DFT results

- CdMn2SSe2 in Imm2: DFT (r2SCAN) (remark: not the ground state) enthalpy of formation -0.89 eV per atom
- Fe3Sn in P63/mmc, +1% biaxial strain in the (10-10) plane, other dimensions held: HSEsol net magnetization 2.14 Bohr magnetons per atom [expt.: Fe3Sn (P63/mmc): net moment 1.7 μB/atom (at 2 K, by SQUID magnetometry, on a single crystal)]
- trigonal CrIrGa in #156: hybrid DFT (HSE06) speed of sound (shear waves, polycrystal) 2.366 km s⁻¹, elastic-constant Debye temperature T_D 326.3 K
- tetragonal NiTaF6 in #139: PBEsol+U largest atomic spin magnetic moment 0.950 μB
- orthorhombic Ti2TaIr in #40: DFT (r2SCAN) V/N 16.1 A^3/atom
- monoclinic Y5Te7 in #12: r²SCAN+D3(BJ) density of states within about 0.4 eV of the Fermi energy 0.278 states/eV per atom
- V2FeCo3 in C2: DFT (PBEsol) mean distance between the iron site and the 12 closest atoms 2.496 angstrom
- Li2MgCdN2 in R3m, on the lattice of Li2MgZnN2: hybrid DFT (HSE06) calculated smallest valence-to-conduction band gap at the same k-point 2.065 eV, harmonic mean of the directional hole effective masses 0.640 m₀
- MnV in Pm-3m: r²SCAN+SOC density of states within about 0.2 eV of the Fermi energy 0.267 states/eV per atom
- 1T-VS2 in P-3m1: rev-vdW-DF2 density of states within about 0.2 eV of the Fermi energy 0.726 states/eV per atom, average band velocity magnitude at E_F 3.164 10⁵ m/s
- monoclinic ordered Au4AgIn0.5Ga0.5 in #12, atomic ordering with C2/m symmetry: HISS calculated bandgap energy 0.00 eV
- Ti2VMoTe8 in Pmm2: DFT-LDA (remark: doubtful: it includes the strain energy of another functional's geometry) enthalpy of formation -0.39 eV per atom